Computed values

Task: estimate the DFT (PBEsol) result for a (11-20)-oriented surface of trigonal CdZnO2 (No. 156) (8.4 Å film).
Answer: mean NN distance 1.976 Å, film thickness measured between the outermost atomic centers 7.126 Å and minimum distance between any two atoms 1.859 Å

Q: What does HSE06@PBE give for HfZrN2O (Cm)?
A: The computed largest spacing between adjacent energy levels near the Fermi level is 3.062 eV and the computed energy gap between occupied and unoccupied states is 3.062 eV.

Task: estimate the RPBE result for nitrogen incorporated on the oxygen sublattice in PtCoO2 delafossite (7.14% N) (remark: doubtful).
Answer: electronic density of states near the Fermi level (within about 0.4 eV) 0.316 states/eV per atom

Task: estimate the DFT (PBEsol) result for a (110)-oriented surface of tetragonal Ba2S3 (No. 109) (8.6 Å film).
Answer: CBM depth below vacuum 2.1 eV

Q: What does DFT (LDA) give for a neutral B interstitial in HfTiN2 (P-6m2) (36-atom cell, from the pure elements) (remark: doubtful: it includes the strain energy of another functional's geometry)?
A: The formation enthalpy is 4.2 eV.

Task: estimate the MACE-MPA-0 (machine-learned potential) result for a (010)-oriented surface of orthorhombic Sc2Pt3Si2 (No. 55) (8.7 Å film).
Answer: γ_surf 1.5 J/m^2

Q: What does DFT (LDA) give for a (001)-oriented surface of rock-salt SrS (No. 225) (17.7 Å film)?
A: The ionization potential (IP) is 4.8 eV.

Task: estimate the PET-MAD-S 1.6+D3(BJ) (machine-learned potential) result for a (001)-oriented surface of TiO2(B) (12.7 Å film).
Answer: γ_surf 0.8 J/m^2
In the lab, TiO2 (rutile, P42/mnm) shows a mean surface energy of 2.2 J/m² (calorimetry).

Q: What does LAK give for a (110)-oriented surface of cubic TiCoBi (No. 216) (6.3 Å film)?
A: The ionization potential (IP) is 4.2 eV.

Q: What does DFT (r2SCAN) give for Ru2Fe4CoNi5 (I4mm)?
A: The magnetic moment is 1.4 μ_B/atom.

Q: What does PBE+D3(BJ) give for a sheet of SnSSe (Cm) (2 layers)?
A: The computed E_g is 0.9 eV.
In experiments on SnSSe (alloy, P-3m1), the band gap is 1.59 eV (nanostructure, diffuse reflectance).

Task: estimate the DFT (LDA) result for rhombohedral GeTiO3 (No. 148) (remark: doubtful: it includes the strain energy of another functional's geometry).
Answer: formation energy from the elements -2.6 eV atom⁻¹